Calculated properties

- SnMgLa in Pnma, without spin polarization: r2SCAN volume per atom 28 Å³/atom
- Fe2CaP2 in I4/mmm: PBE volume per atom 15 Å³/atom; vs lab value: volume = 14.84 Å³/atom (diffraction)
- Mn3ScB2 in P6/mmm: r2SCAN density ρ 5.61 g/cm^3, formation energy with respect to competing phases 92 meV per atom, E_coh 4.71 eV per atom, N(E_F) 0.47 per eV per atom
- GaZn2CuTe4 in I-42m: HSE06 calculated bandgap 1.7 eV
- Nb6SnSb in Pm-3: PBE volume per atom 19 Å³/atom
- RhNaH4 in Cmcm: r2SCAN density ρ 4.01 g/cm^3, formation energy with respect to competing phases 41 meV per atom, E_coh 2.88 eV per atom
- CdBaS2 in Pnma: r²SCAN+rVV10 magnetization M 0.0 Bohr magnetons per atom
- SiHI2F in P2_1/m: r²SCAN+D4 density ρ 3.37 g/cm^3
- Fe8O9 in R-3: r²SCAN+U formation energy from the elements -1.5 eV per atom
- WAlLuO6 in P312: r2SCAN high-frequency dielectric constant ε_∞ (r2SCAN) 4.25
- MnNiF5 in Immm: r²SCAN+U magnetization M 0.0 Bohr magnetons per atom
- Mn5NiY2O12 in Immm: r2SCAN formation energy from the elements -2.4 eV per atom
- UB2C in R-3m: PBE volume per atom 11 Å³/atom
- CrVAs2 in P4/mmm: r2SCAN volume per atom 17 Å³/atom
- LaFe3Si2 in Imma: PBE calculated bandgap 0.0 eV
- Hg3Br5Cl in Cmc2_1: HSE06 calculated minimum direct band gap 3.39 eV